Calculated properties

Calculations on Cr3SnO8 (C2/m, #12) (+0.75% biaxial strain in the (001) plane) with LDA yield a D(E) averaged from about 0.4 eV below to about 0.4 eV above EF of 0.346 states/eV per atom, a highest spin magnetic moment among all atomic sites of 1.969 μB, a total energy per atom referenced to zero strain of 0.873 meV per atom and an average in-plane normal stress (+ tensile, − compressive) of 2.182 GPa.
Calculations on Y2AlInN4 (Cm, #8) with PET-OMAD-S+D3(BJ) (machine-learned potential) yield an E_f of -1.21 eV atom⁻¹.
Experimentally, unstrained InP (sphalerite, F-43m) has a band gap of 1.35 eV (at Γ). With LDA, we obtain for zinc-blende indium(III) phosphide (F-43m, #216) (+2.4% biaxial strain in the (110) plane) a calculated electronic band gap of 0.23 eV.
With PBE, we obtain for ordered InSe0.5S0.5 (Pmn21, #31) (remark: doubtful) a cell parameter along the b axis of 4.918 Å.
Calculations on HfW3N4 (Cmmm, #65) with vdW-DF-C09 yield an E_f of -0.73 eV atom⁻¹.
With PBEsol, we obtain for LuYAl2O6 (P4/mmm, #123) (at 3 GPa) an electron band mass of 0.44 m0.
As measured, LiI (P63mc) has an optical gap of 6.12 eV (film, exciton spectrum). With GW (G0W0 from PBE), we obtain for hexagonal lithium iodide a calculated lowest direct band-gap energy E_dir of 6.355 eV.
Calculations on Cs2Zn3N2Se (P6/mmm, #191) with MACE-MPA-0+D3(BJ) (machine-learned potential) yield a stiffness matrix element C11 of 60.93 GPa, a stiffness matrix element C12 of 62.51 GPa, a stiffness matrix element C13 of -0.58 GPa, a stiffness matrix element C33 of 38.02 GPa and a stiffness matrix element C44 of -11.23 GPa.
With PET-OMat-S+D3(BJ) (machine-learned potential), we obtain for ordered In0.5Ga0.5P (P3m1, #156) an E_f of -0.26 eV atom⁻¹.
Calculations on RbN2 (I4/mmm, #139) (+1.5% biaxial strain in the (100) plane) with PBEsol yield a calculated electronic band gap of 0.00 eV.
Calculations on Au2Ta2P3Cl3 (Amm2) with PBE yield an E_f of -0.37 eV atom⁻¹.
With PBEsol, we obtain for Ge2SiN4 (R3m, #160) (+3% biaxial strain in the (11-20) plane) an atomic volume of 9.9 Å3/atom.
Calculations on PbGe2Se3 (P-3m1, #164) with PET-MAD-S 1.6 (machine-learned potential) (remark: without LO-TO splitting) yield a highest-frequency Γ mode without LO–TO splitting of 184 cm^-1.
With PBEsol, we obtain for HfNbTi2Si4 (Pmmm) (at 2.5 GPa) an a of 3.603 Å, a cell parameter along the b axis of 4.385 Å, a unit cell dimension c of 7.569 Å, a ρ of 6.659 g/cc, a mean nearest-neighbour distance of 2.600 Å and a smallest first-neighbour distance of hafnium of 2.663 Å.
Calculations on monoclinic HfO2 (P21/c) (+0.5% biaxial strain in the (010) plane) with PET-OMAD-S (machine-learned potential) yield a total energy per atom referenced to zero strain of 0.460 meV per atom and an average in-plane normal stress (+ tensile, − compressive) of 1.305 GPa.
With PBE, we obtain for In6GaAs7 (R3m) (+1% biaxial strain in the (0001) plane) an atomic volume of 29.2 Å3/atom.
Calculations on WMoS3Se (P3m1, #156) with PBE+D3(BJ) yield an a of 3.182 Å, a unit cell dimension c of 24.51 Å, a ρ of 7.029 g/cc and a mean nearest-neighbour distance of 2.426 Å.
With MACE-MPA-0+D3(BJ) (machine-learned potential), we obtain for Cd2AsBr (P3m1, #156) (-0.5% biaxial strain in the (0001) plane) a min. optical phonon freq. at Γ (imag. as negative) of 25.35 cm^-1.
With PBE+D3(BJ), we obtain for CaPbSn2O6 (Pmm2, #25) (remark: doubtful) a harmonic average of the effective mass of holes over crystal directions of 2.026 m0.
With PBEsol, we obtain for ordered In0.6Al0.4P (I-4m2, #119) a harmonic average of the effective mass of holes over crystal directions of 0.231 m0.
With optB88-vdW, we obtain for a freestanding sheet of WTiSe4 a D(E) averaged from about 0.2 eV below to about 0.2 eV above EF of 0.515 states/eV per atom.
Calculations on In3Ga2P4As (R3m, #160) (+1.5% uniaxial strain along [0001]) with SevenNet-0 (machine-learned potential) yield a total energy per atom referenced to zero strain of 1.329 meV per atom and a uniaxial stress σ (positive in tension) of 1.163 GPa.
Calculations on V2CrTa3C6 (C2/m, #12) with PBEsol yield an atomic volume of 9.9 Å3/atom.
With PBE+D3(BJ), we obtain for copper(I) aluminate (R3m, #160) (at 4.5 GPa) an electron band mass of 0.45 m0.